Computed values

Cs2Sn2S5 (P-43m) by r²SCAN+rVV10 with independent particles and HSE06's gap, at 589 nm -> birefringence at 589 nm, if that lies below the direct gap 0.000, refractive index at 589 nm, if that lies below the direct gap 2.04
Ba3Nb6Si4O26 (P31m) by PBE0 -> volume 14.1 Å³ per atom [experiment: Ba3Nb6Si4O26 (P-62m): volume = 14.19 Å³/atom (diffraction)]
Al2 B10 Li1 Mg2 (P6/mmm, No. 191) by r2SCAN -> density 2.69 g/cm³, energy above competing phases 31 meV/atom, cohesive energy 5.11 eV/atom, states at Fermi level 0.15 per eV per atom
Be1 Mg1 S2 (I-42d, No. 122) by HSE06 -> calculated least direct gap 4.18 eV